First-principles data

Q: What does LDA give for LiAuS2 (Pnnm) (remark: without LO-TO splitting)?
A: The highest zone-center phonon frequency is 334 cm⁻¹.

Task: estimate the GFN1-xTB (tight binding) result for ordered AlAs0.75Sb0.25 (R3m) (under 8 GPa) (remark: without LO-TO splitting).
Answer: highest zone-center phonon frequency 478 cm⁻¹

Task: estimate the PET-OMat-S (machine-learned potential) result for HfNbAl3C4 (P-6m2) (remark: without LO-TO splitting).
Answer: highest zone-center phonon frequency 819 cm⁻¹

Task: estimate the MACE-MPA-0 (machine-learned potential) result for HfZr2TiO8 (I-42m) (-3% (110) biaxial strain) (remark: without LO-TO splitting).
Answer: highest zone-center phonon frequency 729 cm⁻¹

Task: estimate the PBEsol result for RhCo (P-6m2) (+2.4% biaxial strain in the (10-10) plane) (remark: without LO-TO splitting).
Answer: highest zone-center phonon frequency 243 cm⁻¹

Task: estimate the PBE+D3(BJ) result for tetradymite-type Sb2SeTe2 (R-3m) (under uniaxial strain of +2.25% in the [11-20] direction) (remark: without LO-TO splitting).
Answer: highest zone-center phonon frequency 176 cm⁻¹
Experimentally, unstrained Sb2SeTe2 (rhombohedral tetradymite-type, R-3m) has a highest zone-centre phonon of 168 cm⁻¹ (300 K, polarised micro-Raman).

Task: estimate the PET-OMat-S+D3(BJ) (machine-learned potential) result for HgSnS3 (R-3) (remark: without LO-TO splitting).
Answer: highest zone-center phonon frequency 322 cm⁻¹

Task: estimate the PBE result for Pb3Ge5 (Cm) (remark: without LO-TO splitting).
Answer: highest zone-center phonon frequency 227 cm⁻¹

Q: What does SevenNet-0 (machine-learned potential) give for BaGa2HfO6 (I-42m) (remark: without LO-TO splitting)?
A: The highest zone-center phonon frequency is 654 cm⁻¹.

Task: estimate the SevenNet-l3i5 (machine-learned potential) result for Ba2SrTi3O9 (P-3m1) (remark: without LO-TO splitting).
Answer: highest zone-center phonon frequency 733 cm⁻¹

Q: What does PET-OMat-S+D3(BJ) (machine-learned potential) give for ScSbSe2Te (R3m) (remark: without LO-TO splitting)?
A: The highest zone-center phonon frequency is 256 cm⁻¹.

Q: What does PBE give for ordered Si0.5Ge0.5 (P1) (remark: without LO-TO splitting)?
A: The highest zone-center phonon frequency is 431 cm⁻¹.
In experiments on Si0.5Ge0.5 (diamond-type random alloy, Fd-3m), the highest zone-centre phonon is 490 cm⁻¹ (film, 300 K, Raman scattering).

Q: What does r²SCAN give for cubic K3Sb (Fm-3m) (at 1 GPa) (remark: without LO-TO splitting)?
A: The highest zone-center phonon frequency is 127 cm⁻¹.

Q: What does PBE give for dititanium nitride (R-3m) (remark: without LO-TO splitting)?
A: The highest zone-center phonon frequency is 606 cm⁻¹.

Q: What does PET-MAD-S 1.6 (machine-learned potential) give for Ti3Mo3C2N4 (P3m1) (remark: without LO-TO splitting)?
A: The highest zone-center phonon frequency is 625 cm⁻¹.

Task: estimate the PBE+D3(BJ) result for B4NPAs2 (Pmm2) (remark: without LO-TO splitting).
Answer: highest zone-center phonon frequency 1108 cm⁻¹

Q: What does PET-MAD-S 1.6 (machine-learned potential) give for Cs2CdPbH6 (Fm-3m) (remark: without LO-TO splitting)?
A: The highest zone-center phonon frequency is 940 cm⁻¹.

Q: What does PBEsol give for Al3NiN (Pm-3m) (remark: without LO-TO splitting)?
A: The highest zone-center phonon frequency is 648 cm⁻¹.

Q: What does GFN1-xTB (tight binding) give for Ge2Si (I-4m2) (-1% (001) biaxial strain) (remark: without LO-TO splitting)?
A: The highest zone-center phonon frequency is 332 cm⁻¹.

Task: estimate the PBE result for wurtzite indium bismuthide (remark: without LO-TO splitting).
Answer: highest zone-center phonon frequency 138 cm⁻¹

Task: estimate the PET-OMAD-S (machine-learned potential) result for B2 YMg (remark: without LO-TO splitting).
Answer: highest zone-center phonon frequency 224 cm⁻¹

Task: estimate the PET-OMat-S (machine-learned potential) result for Na2PbSn (P63/mmc) (remark: without LO-TO splitting).
Answer: highest zone-center phonon frequency 163 cm⁻¹

Q: What does PBE+D3(BJ) give for bromide of Millon's base (R3m) (under 4 GPa) (remark: without LO-TO splitting)?
A: The highest zone-center phonon frequency is 467 cm⁻¹.

Q: What does PET-OMat-S (machine-learned potential) give for ScInBN3 (P-3m1) (remark: without LO-TO splitting)?
A: The highest zone-center phonon frequency is 1048 cm⁻¹.